Calculated properties

Li2PbIn [Fm-3m]
functional: MACE-MPA-0 (machine-learned potential)
volume: 21.5 Å³/atom

Ag2Se [Fm-3m], +1.2% biaxial strain in the (001) plane
functional: PET-OMAD-S (machine-learned potential)
minimum optical phonon frequency ω_min at the Γ point (imaginary modes negative): 71.70 cm⁻¹

tetragonal EuTiO3
functional: DFT (LDA)
net magnetization: 1.36 μ_B/atom
measured: saturation moment per atom = 1.346 μB (perovskite, slightly tetragonal at low temperature, powder, SQUID magnetometry)

FeB [#141], on the lattice of MoB
functional: DFT-PBE
theoretical band gap: 0.00 eV
measured: unstrained FeB (Pnma): band gap = 0 eV (a metal, no gap)

L12 LaSn3 [#221]
functional: MACE-MPA-0 (machine-learned potential)
G_VRH: 22.67 GPa
aggregate Young's modulus Y (VRH): 59.32 GPa
elastic stiffness constant C11: 71.29 GPa
elastic stiffness constant C12: 41.82 GPa
elastic stiffness constant C44: 30.26 GPa
VRH Poisson's ratio: 0.308
measured: Young's modulus = 64 GPa (nanoindentation), C11 = 70.5 GPa (295 K, inelastic neutron scattering), C12 = 42 GPa (295 K, inelastic neutron scattering), C44 = 33.5 GPa (295 K, inelastic neutron scattering)

GaAlPAs [#156], +1% biaxial strain in the (0001) plane
functional: DFT-PBEsol
effective mass of electrons: 0.15 m0

Lu2Ge2O5 [#164]
functional: PBEsol0
theoretical smallest direct gap: 2.274 eV

RuCo2PtAl4 [#65]
functional: DFT-PBEsol
lattice parameter along the a axis: 5.782 angstrom
unit-cell edge length b: 11.51 angstrom
lattice constant c: 2.997 angstrom
theoretical density: 8.694 g cm⁻³
mean distance to the closest neighbouring atom: 2.509 angstrom
shortest bond length from Ru to its first coordination sphere: 2.547 angstrom

FeBr3 [#148]
functional: DFT (LDA)
remark: not the ground state
net magnetization: 1.19 μ_B/atom

CdNiV2O6 [#1]
functional: PBE+U
ΔE_f: -2.00 eV/atom

galena (PbS) [Fm-3m], +2.4% uniaxial strain along [001]
functional: PET-OMat-S (machine-learned potential)
energy difference ΔE with respect to the unstrained lattice: 5.008 meV per atom
σ_uniaxial (tensile > 0): 2.369 GPa

MnNiP [#189], +0.8% biaxial strain in the (10-10) plane
functional: DFT-PBEsol
lattice constant c: 3.428 angstrom
theoretical density: 7.250 g cm⁻³
mean distance to the closest neighbouring atom: 2.232 angstrom
shortest bond length from Ni to its first coordination sphere: 2.176 angstrom
largest Ni–ligand distance in the first coordination shell: 2.278 angstrom
(10-10) out-of-plane strain: -0.718 %

Sr2ZrPbO6 [I4/m]
functional: DFT-r2SCAN
theoretical smallest direct gap: 2.934 eV

SrPbPI [#25]
functional: PBE+D3(BJ)
theoretical density: 4.353 g cm⁻³
mean distance to the closest neighbouring atom: 2.879 angstrom
lattice parameter along the a axis: 4.248 angstrom
unit-cell edge length b: 4.821 angstrom
lattice constant c: 8.432 angstrom
average distance from the P site to its 4 nearest neighbors: 2.813 angstrom

hexagonal LaCl3 [#176], -2.4% biaxial strain in the (0001) plane
functional: GW (G₀W₀@PBE)
theoretical band gap: 7.31 eV
measured: unstrained LaCl3 (P63/m): band gap = 7.0 eV

AgIn [P3m1], -0.8% uniaxial strain along [0001]
functional: DFT-r2SCAN
volume: 21.1 Å³/atom

TiMoN2 [P-6m2], +1% uniaxial strain along [0001]
functional: DFT (LDA)
average DOS within approximately ±0.2 eV of the Fermi level: 0.448 states/eV per atom

Mg2SnSiO6 [#146], +2.4% uniaxial strain along [0001]
functional: rigid-ion Morse (force field)
volume: 10.5 Å³/atom

TaWCN [#160]
functional: LAK
volume: 11.1 Å³/atom

CdHgH3F [Amm2]
functional: PBE+D3(BJ)
ΔE_f: -0.18 eV/atom

B1 RbH
functional: vdW-DF-cx
remark: without LO-TO splitting
highest optical phonon frequency at Γ: 430 cm⁻¹

Be2Zn2STe3 [#8]
functional: HSE06@PBE
theoretical smallest direct gap: 2.123 eV

CdZnTe2 [#160], -1.2% biaxial strain in the (0001) plane
functional: WC
directional harmonic mean hole mass ⟨1/m_h*⟩⁻¹: 0.135 m0

WMoP2Br2 [#187], on the lattice of WMoP2Cl2
functional: PBE+D3(BJ)
average DOS within approximately ±0.2 eV of the Fermi level: 0.763 states/eV per atom